compound, space group, case, measured, method, remark, result
Ge3Si11, R3m, -, -, HSE06 hybrid DFT, -, theoretical band gap 1.06 eV
BeCa3O4, No. 121, -, -, r2SCAN meta-GGA, -, density 3.094 g/cm³; mean distance to the nearest neighbour 1.930 Å; lattice constant a 5.400 Å; lattice constant c 7.112 Å; mean distance from the Ca site to its 4 nearest neighbours 2.258 Å
rock-salt CdS, -, -, CdS (F-43m): volume 24.81 Å³/atom (diffraction), PBEsol+D3(BJ), -, volume 18.9 Å³/atom
Ru3As10P2, No. 2, -, -, GGA-PBEsol, -, mean electron effective mass 0.36 m_e
InAsO4, No. 88, -, -, DFT-LDA, -, bulk modulus 172 GPa
CaIn3Pd4, No. 229, -, -, GGA-PBEsol, -, volume 17.8 Å³/atom
TaHfVN3, P-6, -, -, PBEsol+DMFT, -, largest lasting moment of a d shell in the paramagnet 0.182 μB; largest instantaneous moment of a d shell 1.715 μB; mass enhancement of the quasiparticles 1.185
CrCu5, No. 65, at the lattice parameters of CrRh5, -, AM05, -, density of states within about 0.2 eV of the Fermi level 0.496 states/eV per atom; spin polarisation near the Fermi level -0.36 %; largest spin moment on one atom 3.419 μB
HfSn2S5Se, No. 156, -, -, rVV10, -, elastic constant C13 14.60 GPa; elastic constant C33 35.88 GPa; elastic constant C44 9.90 GPa; Poisson's ratio (Hill average) 0.254
MgCd2WO6, No. 146, [0001]–[11-20] shear strain: +4.5%, -, r2SCAN meta-GGA, doubtful: two programs disagree under PBEsol, longest distance from Mg to its first shell of neighbours 2.179 Å
CoPd8, No. 139, -, -, PBEsol+DMFT, -, theoretical band gap 0.00 eV
C2F6S, No. 11, pressure: 1 GPa, -, DD-r2SCANH, -, theoretical smallest direct gap 9.744 eV
PdSnSb2, No. 65, -, -, GGA-PBEsol, without LO-TO splitting, highest zone-center phonon frequency 188 cm-1
Ta4Nb4MnFe, No. 65, [010] axis strained uniaxially by +1.6%, -, GGA-PBEsol, -, theoretical band gap 0.00 eV
KLiSnS2, No. 12, pressure: 2 GPa, -, PET-MAD-S 1.6+D3(BJ) (machine-learned potential), -, volume 23.4 Å³/atom
Cd3Hg3Se2Te4, No. 8, -, -, HSE06 hybrid DFT, -, theoretical smallest direct gap 0.629 eV